Calculated properties

Q: What does vdW-DF2 give for perovskite RhLaO₃?
A: The unit-cell edge length a is 5.985 Å, the cell length b is 8.100 Å and the c lattice constant is 5.662 Å.
Measurements on it find a = 3.94 Å (perovskite type, on the paper's own axes).

Task: estimate the r2SCAN0 result for C (Fd-3m) (remark: of the electrons alone, at long wavelengths).
Answer: index of refraction (n) 2.35 and birefringence Δn 0.000
Experiment gives C (Fd-3m) a refractive index of 2.42 (diamond, at 514.5 nm). Experiment gives C (graphite, P63/mmc) a size of the birefringence of 0.5 (single crystal).

Q: What does optB88-vdW give for rutile MgF₂ (P4₂/mnm, #136) (remark: without LO-TO splitting)?
A: The top zone-centre optical mode is 505 cm^-1.
In the lab, it shows a highest zone-centre phonon of 515 cm⁻¹ (polarized Raman scattering at room temperature).

Task: estimate the MS2 result for filled skutterudite Fe₄CeP₁₂.
Answer: magnetization M 0.00 μB/atom

Q: What does vdW-DF2 give for awaruite (Ni₃Fe)?
A: The bulk modulus K is 157 GPa.

Q: What does rev-vdW-DF2 give for NiO (Fm3̄m, #225)?
A: The G_iso is 77.4 GPa, the tensile modulus (isotropic) is 206 GPa, the polycrystalline Poisson's ratio ν is 0.332, the c11 is 366 GPa, the c12 is 125 GPa and the c13 is 125 GPa.
As measured, NiO (Fm-3m) has a shear modulus of 90.8 GPa (at 298 K, from the elastic constants), a Young's modulus of 220 GPa (298 K, fully dense), a Poisson's ratio of 0.28 (single crystal, 298 K), a C11 of 271 GPa (298 K, ultrasonic) and a C12 of 125 GPa (298 K, ultrasonic).

Q: What does PBE+D3 give for Na2WO4 (Fd-3m)?
A: The high-frequency dielectric constant is 2.84.

Task: estimate the SCAN result for CeS (Fm3̄m, #225).
Answer: unit-cell edge length a 5.779 Å
As measured, CeS (Fm-3m) has a = 5.78 Å (NaCl type).

Q: What does LDA give for K₂Mn(SO₄)₂·2H₂O (P1̄, #2) (remark: in its own antiferromagnetic order)?
A: The magnetization M is 0.00 μB/atom.

Task: estimate the HSEsol result for Fe₄Bi₂O₉ (Pbam, #55) (remark: in its own antiferromagnetic order).
Answer: magnetization M 0.00 μB/atom

Task: estimate the PBE+U result for rock-salt SmTe (4f states included as valence states).
Answer: unit-cell edge length a 6.650 Å
In experiments on it, a = 6.594 Å (cubic).

Q: What does r2SCANh give for Sn₄Ni₃ (C2/m, #12)?
A: The unit-cell edge length a is 12.138 Å, the cell length b is 4.012 Å, the c lattice constant is 5.213 Å and the β angle is 105.15 deg.
As measured, Sn4Ni3 (C2/m) has a = 12.214, b = 4.06, c = 5.219 Å (diffraction, on the paper's own axes).

Q: What does optB86b-vdW give for CdI2-type MnI₂?
A: The enthalpy of formation is -0.42 eV/atom.
Measurements on it find a formation enthalpy of -59 kcal/mol (298 K).

Q: What does optB88-vdW give for theta-Al₂Cu (I4/mcm, #140)?
A: The c33 is 180 GPa, the c44 is 19.9 GPa and the c66 is 42.8 GPa.

Task: estimate the RPA result for AuHf (P4/nmm, #129) (structure relaxed at the r²SCAN level).
Answer: cohesive energy per atom 5.35 eV/atom

Task: estimate the rev-vdW-DF2 result for Al₂Y (Fd3̄m, #227).
Answer: cell volume per atom 20.1 Å3/atom